ordered Hf₀.₂₅Zr₀.₂₅Ti₀.₅O₂ (P4̄m2, tetragonal) by r²SCAN+rVV10 => computed electronic band gap 2.73 eV
TaNb₂P₃ (P6̄m2, hexagonal) by DFT (LDA) => formation energy from the elements -1.09 eV atom⁻¹
ordered Hf₀.₂₅Zr₀.₅Ti₀.₂₅O₂ (I4̄2m, tetragonal), -2% biaxial strain in the (110) plane by DFT (PBEsol) => strain energy per atom 4.256 meV atom⁻¹, average in-plane stress (σxx + σyy)/2 (tensile > 0) -3.582 GPa
HfZr3O8 (C222), +2.25% biaxial strain in the (001) plane by DFT (PBE) (remark: doubtful) => direction-averaged hole mass mh (harmonic mean) 2.192 m_e
wurtzite MgO (P6₃mc, hexagonal), -2.4% uniaxial strain along [1-100], other dimensions held by MACE-MPA-0+D3(BJ) (machine-learned potential) => strain energy per atom 4.512 meV atom⁻¹, uniaxial normal stress (compression negative) -5.119 GPa
Hf₂P₃I₃ (Pm, monoclinic), +1% biaxial strain in the (001) plane by rev-vdW-DF2 => computed lowest direct bandgap 0.417 eV
Li₂Cu₂MoS₄ (I4̄2m, tetragonal) by PET-OMat-S (machine-learned potential) => average volume per atom 18.3 Å³/atom
ordered Sc₀.₇₅Al₀.₂₅N (Cmmm, orthorhombic) by PET-MAD-S 1.6+D3(BJ) (machine-learned potential) => average volume per atom 10.4 Å³/atom
InAl₅N₅P (P3m1, trigonal) by DFT (LDA) => formation energy from the elements -1.28 eV atom⁻¹
Mo6PtAl (P-4m2) by EAM (force field) => C44 87.75 GPa
L21 TmAg₂In by DFT (PBEsol) => ΘD (elastic) 174.4 K
ordered AlP₀.₃₇₅As₀.₆₂₅ (Pm, monoclinic), -1.2% uniaxial strain along [001] by GFN1-xTB (tight binding) => average volume per atom 21.4 Å³/atom
ordered LuTa₀.₅Nb₀.₅O₄ (P2, monoclinic), -0.75% uniaxial strain along [100] by MACE-MPA-0+D3(BJ) (machine-learned potential) => strain energy per atom 0.581 meV atom⁻¹, uniaxial normal stress (compression negative) -2.096 GPa
ZrNbCN (P4mm) by DFT (PBE) => unit cell dimension a 3.220 Å, lattice parameter c 18.18 Å, crystallographic density Dx 7.407 g/cc, mean nearest-neighbour (NN) spacing 2.248 Å, distance from niobium to the closest atom in its first coordination shell 2.203 Å, distance from Nb to its farthest first-shell neighbor 2.333 Å
Ti₂TaRu₃ (P4/mmm, tetragonal) by PET-OMAD-S (machine-learned potential) => C44 89.88 GPa, Voigt-Reuss-Hill Poisson ratio ν_VRH 0.320, longitudinal wave speed cL in a polycrystal 5.546 km/s, transverse elastic wave velocity in the polycrystal 2.852 km/s, ΘD (elastic) 389.2 K
Y₃LuO₆ (R3, rhombohedral) by DFT (PBEsol) => conduction-band effective mass 0.45 m_e
YInAl₂N₄ (C2/m, monoclinic) by WC => computed lowest direct bandgap 2.002 eV
RbAgI₂ (P3̄m1, trigonal), at 3 GPa by DFT (r2SCAN) (remark: without LO-TO splitting) => highest Γ-point phonon frequency 121 cm⁻¹
Ga₂NP (P3m1, trigonal), +1.5% uniaxial strain along [11-20] by DFT (PBE) (remark: doubtful) => lattice parameter c 17.59 Å
YSc₂GaN₄ (I4/mmm, tetragonal), on the lattice of YSc2InN4 by hybrid DFT (HSE06) => computed electronic band gap 1.65 eV
ordered InSe₀.₅S₀.₅ (P6̄m2, hexagonal) by PET-OMAD-S+D3(BJ) (machine-learned potential) => softest optical mode frequency at q = 0 (negative if unstable) 26.09 cm⁻¹
ordered In₀.₇₅Sc₀.₂₅N (P4̄3m, cubic) by SevenNet-l3i5 (machine-learned potential) => average volume per atom 15.7 Å³/atom
Pb₂SiSe₄ (P2₁/c, monoclinic), +1.5% biaxial strain in the (001) plane, other dimensions held by HSE06@PBE => computed lowest direct bandgap 2.199 eV
BiSb₃Pb₄O₁₄ (R3̄m, rhombohedral) by HSE06@PBE => computed electronic band gap 2.20 eV
SnCl₃ (P3̄1m, trigonal) by vdW-DF-C09 => average volume per atom 26.6 Å³/atom
LaRh₂Ge₂ (I4/mmm, tetragonal) by DFT (PBE) (remark: doubtful: it includes the strain energy of another functional's geometry) => formation energy from the elements -0.85 eV atom⁻¹
Hf₃Co₃GeSi₂ (P6̄, hexagonal), on the lattice of Ti3Co3GeSi2 by WC => DOS near EF (about ±0.2 eV) 0.602 states/eV per atom
ordered Si₀.₅Ge₀.₅ (P6̄m2, hexagonal), -2% uniaxial strain along [11-20] by DFT (PBEsol) => softest optical mode frequency at q = 0 (negative if unstable) 67.39 cm⁻¹
Ta₅HfC₃Si₃ (Cm, monoclinic) by DFT (PBEsol) => average distance from the Hf site to its 2 nearest neighbors 2.196 Å
4H-SiC (P6₃mc, hexagonal), +1.6% biaxial strain in the (0001) plane by PET-MAD-S 1.6 (machine-learned potential) => strain energy per atom 8.870 meV atom⁻¹, average in-plane stress (σxx + σyy)/2 (tensile > 0) 8.353 GPa
WZ GaAs by DFT (PBE) => average volume per atom 24.0 Å³/atom [experiment: GaAs (F-43m): volume = 22.59 Å³/atom (diffraction)]
RuCoNi (I4mm, tetragonal) by WC (remark: doubtful: it includes the strain energy of another functional's geometry) => formation energy from the elements 0.13 eV atom⁻¹